Calculated properties

PbTiO2S (space group P4/mmm)
functional: r2SCAN meta-GGA
formation energy: -1.95 eV/atom

HfSiO4 (space group Ima2)
functional: DFT-LDA
formation energy: -3.28 eV/atom
measured: HfSiO4 (I41/amd): formation enthalpy -2050 kJ/mol (powder, 298 K, drop solution calorimetry)

MgCr2Se4 (space group Fd-3m)
functional: GGA-PBE
formation energy: -0.74 eV/atom

Nb2Si3C5 (space group R3m)
functional: AM05
remark: doubtful: it includes the strain energy of another functional's geometry
formation energy: 0.09 eV/atom

PbHg2ZnTe4 (space group Pmm2)
functional: GGA-PBEsol
formation energy: -0.15 eV/atom

CsBa2PCl2 (space group P-6m2)
functional: SevenNet-l3i5 (machine-learned potential)
formation energy: -1.75 eV/atom

AgAuCd2As2 (space group R3m)
functional: PET-OMat-S (machine-learned potential)
formation energy: 0.05 eV/atom

Mg3Zn4O7 (space group Cm), Cm order with 48% unlike pairs
functional: PBE+D3(BJ)
remark: doubtful: it includes the strain energy of another functional's geometry
formation energy: -1.96 eV/atom

InNbO4 (space group P-4m2)
functional: GGA-PBEsol
formation energy: -2.20 eV/atom

Sc3Ga2N5 (space group I4/mmm)
functional: GGA-PBEsol
formation energy: -1.31 eV/atom

NaLiTa2O6 (space group R3)
functional: AM05
remark: doubtful: it includes the strain energy of another functional's geometry
formation energy: -2.72 eV/atom

GaScN2 (space group P3m1)
functional: r2SCAN+rVV10
remark: doubtful: it includes the strain energy of another functional's geometry
formation energy: -1.26 eV/atom

AuAg9In2 (space group Cmmm)
functional: GGA-PBE
formation energy: -0.04 eV/atom

GaYBN3 (space group P3m1)
functional: r2SCAN+SOC
remark: doubtful: it includes the strain energy of another functional's geometry
formation energy: -0.48 eV/atom

MoReSe4 (space group Cm)
functional: PBE+D3(BJ)
formation energy: -0.40 eV/atom

Sc3InGa2N6 (space group C2)
functional: GGA-PBEsol
formation energy: -1.02 eV/atom

rocksalt PbSe
functional: MACE-MPA-0 (machine-learned potential)
formation energy: -0.58 eV/atom
measured: formation enthalpy -102.9 kJ/mol (298 K)

cubic perovskite PbTiO3
functional: SevenNet-0 (machine-learned potential)
formation energy: -2.32 eV/atom
measured: PbTiO3 (P4mm): formation enthalpy -1191 kJ/mol (single crystal, 298 K, Knudsen effusion mass spectrometry with DSC heat capacities)

B3SbP2 (space group Cc)
functional: MACE-MPA-0+D3(BJ) (machine-learned potential)
formation energy: -0.05 eV/atom

B3SbN2As2 (space group P3m1)
functional: r2SCAN meta-GGA
remark: doubtful: it includes the strain energy of another functional's geometry
formation energy: 0.22 eV/atom

Ga2PSb (space group P-4m2)
functional: MACE-MPA-0+D3(BJ) (machine-learned potential)
formation energy: -0.21 eV/atom

ZrWB4 (space group P-6m2)
functional: r2SCAN meta-GGA
remark: doubtful: it includes the strain energy of another functional's geometry
formation energy: -0.50 eV/atom

Ba2ZrNbO6 (space group Fm-3m)
functional: GGA-PBEsol
formation energy: -3.16 eV/atom

Gd2VC4 (space group Ibam)
functional: PBE+U
formation energy: -0.18 eV/atom